Sn4S7Se (R3m), at 3 GPa; DFT (PBEsol) (remark: without LO-TO splitting); top optical phonon 324 cm⁻¹
Ga$_{4}$In$_{2}$PSb$_{5}$ (P3m1, #156), -1.2% biaxial strain in the (11-20) plane; r2SCAN meta-GGA (remark: without LO-TO splitting); top optical phonon 350 cm⁻¹
SrPtPb3 (I4mm), at 5 GPa; HSE06 hybrid DFT; calculated band gap 0.0 eV
ZrPtGa (P6$_{3}$/mmc, #194); PET-MAD-S 1.6 (machine-learned potential); lowest optical phonon at the zone centre (negative if imaginary) -58.35 cm⁻¹
β-gallium nitride, -1% biaxial strain in the (110) plane; HSE06 hybrid DFT; calculated band gap 3.1 eV [expt.: unstrained GaN (zincblende, F-43m): band gap = 3.3 eV (0 K)]
Pd4CuIn3 (P4/mmm); DFT (PBEsol); energy of formation -0.4 eV per atom
alpha-ThSi2-type lanthanum digermanide (I4$_{1}$/amd, #141); HSE06 hybrid DFT; lowest optical phonon at the zone centre (negative if imaginary) 64.32 cm⁻¹
Y$_{3}$GaSe$_{2}$ (Immm, #71); r2SCAN meta-GGA; longest distance from Se to its first shell of neighbours 2.936 Å
Rb$_{2}$ZrClI$_{3}$Br$_{2}$ (Cm, #8); r2SCAN meta-GGA; calculated band gap 2.3 eV
Sc3Zn2Ga (P-3m1), -0.8% biaxial strain in the (0001) plane; PET-OMat-S (machine-learned potential) (remark: without LO-TO splitting); top optical phonon 235 cm⁻¹
CaGeIn$_{4}$S$_{8}$ (R3m, #160); SevenNet-0 (machine-learned potential); energy of formation -0.7 eV per atom
BAl$_{3}$P$_{3}$As (Pm, #6); GW (G₀W₀@HSE06); calculated band gap 1.7 eV
Mn$_{3}$HgTe$_{4}$ (P1, #1), -1.5% uniaxial strain along [010]; r2SCAN+rVV10; largest spin moment on one atom 4.493 μB
BeCN$_{2}$ (I$\bar{4}$m2, #119); DFT-LDA; static permittivity 6
GeSi3 (P3m1), +1.2% biaxial strain in the (0001) plane; HSE06 hybrid DFT; calculated band gap 1.0 eV
AuSiAs (R3m, #160), -3% uniaxial strain along [11-20]; r2SCAN meta-GGA; calculated smallest direct gap 1.413 eV
CaIn$_{2}$SnO$_{6}$ (R3, #146); DFT (PBEsol); hole mass (harmonic mean over directions) 2.990 m_e; shear modulus (Hill average) 60.51 GPa; Young's modulus (Hill average) 159.9 GPa; elastic constant C11 253.6 GPa; elastic constant C12 132.9 GPa
VNb2 (I4/mmm); PET-OMAD-S (machine-learned potential); elastic constant C44 6.20 GPa; Poisson's ratio (Hill average) 0.452
Rb$_{2}$SeCl$_{4}$IBr (I4mm, #107), +2.4% biaxial strain in the (110) plane, other dimensions held; r2SCANh; calculated smallest direct gap 2.936 eV
Cd$_{2}$Sn$_{2}$As$_{2}$BiSb (C2, #5); r2SCAN meta-GGA; shortest distance from Sn to its first shell of neighbours 2.668 Å; longest distance from Sn to its first shell of neighbours 2.883 Å
VTiTaC$_{3}$ (C2, #5); r2SCAN meta-GGA; calculated band gap 0.0 eV
LaLuY$_{2}$O$_{6}$ (Pm, #6); DFT (PBEsol); volume 14 Å³ per atom
CoCu$_{7}$ (Fm$\bar{3}$m, #225); PBEsol+SOC (remark: not the ground state); net moment 0.1 μB per atom
Hf$_{2}$TiSiC$_{4}$ (P3m1, #156); HSE06 hybrid DFT (remark: doubtful); hole mass (harmonic mean over directions) 3.355 m_e
LiTaRuGe (F$\bar{4}$3m, #216); DFT (PBEsol); volume 14 Å³ per atom
SrCu$_{3}$Ag$_{2}$ (P6/mmm, #191); DFT (PBEsol); lowest optical phonon at the zone centre (negative if imaginary) 48.47 cm⁻¹; resistivity from phonons at 300 K (in the basal plane) 13.84 μΩ cm; resistivity from phonons at 300 K (along c) 5.986 μΩ cm; electron-phonon coupling constant λ 0.264; electrons' mean free path at 300 K 13.22 nm
ordered SnZn$_{2}$Se$_{0.5}$Te$_{2.5}$ (P3m1, #156); HSE06 hybrid DFT; calculated band gap 0.0 eV
ZrVBr$_{6}$ (P$\bar{3}$1m, #162), at 3 GPa; r2SCAN+D3(BJ); highest zone-centre vibration of the computed cell 290.2 cm⁻¹; largest spin moment on one atom 2.460 μB
Mn$_{3}$Sn (Fm$\bar{3}$m, #225); DFT (PBEsol) (remark: not the ground state); volume 14 Å³ per atom [expt.: Mn3Sn (P63/mmc): volume = 15.77 Å³/atom (diffraction)]
Ti$_{3}$MoIr$_{2}$ (Cmmm, #65), +0.5% biaxial strain in the (001) plane; HSE06 hybrid DFT; density of states within about 0.2 eV of the Fermi level 0.178 states/eV per atom; energy relative to the unstrained cell 1.189 meV/atom; mean in-plane stress, positive in tension 2.530 GPa
CdBeSe$_{2}$ (Cm, #8); HSE12s; calculated smallest direct gap 2.565 eV
BaPt4Ga (F-43m); SCAN+rVV10; density of states within about 0.2 eV of the Fermi level 0.263 states/eV per atom